{"formula": "hexagonal BrCa5O12P3", "sg": "P63/m", "xc": "r²SCAN", "volume [Å3/atom]": 13.3}
{"formula": "K2NiF4-type Ba2O4Ru", "xc": "r²SCAN", "volume [Å3/atom]": 15.3}
{"formula": "C14 Fe2Ti", "xc": "r²SCAN", "volume [Å3/atom]": 13.3, "measured": "volume 13.00 Å³/atom (diffraction)"}
{"formula": "triclinic K3NS2O6·H2O", "sg": "P-1", "xc": "r²SCAN", "volume [Å3/atom]": 13.9, "measured": "volume 14.07 Å³/atom (diffraction)"}
{"formula": "rhombohedral IrMg3O6", "sg": "R3", "xc": "r²SCAN", "volume [Å3/atom]": 10.4}
{"formula": "monoclinic AlCsK2O3", "sg": "C2/m", "xc": "r²SCAN", "volume [Å3/atom]": 18.9}
{"formula": "Mn3Co", "sg": "Cmcm", "xc": "r²SCAN", "volume [Å3/atom]": 12.9}
{"formula": "tetragonal AgAs2Ga3Se2", "sg": "P-4m2", "xc": "r²SCAN", "volume [Å3/atom]": 23.9}
{"formula": "hexagonal PPtTh", "sg": "P-6m2", "xc": "r²SCAN", "volume [Å3/atom]": 20.4}
{"formula": "trigonal CGeTiV", "sg": "P-3m1", "xc": "r²SCAN", "volume [Å3/atom]": 12.5}
{"formula": "tetragonal Na6O5Pb", "sg": "I4mm", "xc": "r²SCAN", "volume [Å3/atom]": 13.7, "measured": "volume 13.72 Å³/atom (diffraction)"}
{"formula": "monoclinic BiEuO6Sr2", "sg": "P21/c", "xc": "r²SCAN", "volume [Å3/atom]": 15.2}
{"formula": "trigonal CoCuGe2Hf2", "sg": "P3m1", "xc": "r²SCAN", "volume [Å3/atom]": 15.7}
{"formula": "orthorhombic CrLaO3", "sg": "Pnma", "xc": "r²SCAN", "volume [Å3/atom]": 11.7, "measured": "volume 11.77 Å³/atom (diffraction)"}
{"formula": "monoclinic As2Ni", "sg": "C2/c", "xc": "HSE06", "volume [Å3/atom]": 17.6, "measured": "As2Ni (Pnnm): volume 16.29 Å³/atom (diffraction)"}
{"formula": "Fe2GaSi", "sg": "Fm-3m", "xc": "r²SCAN", "volume [Å3/atom]": 11.0}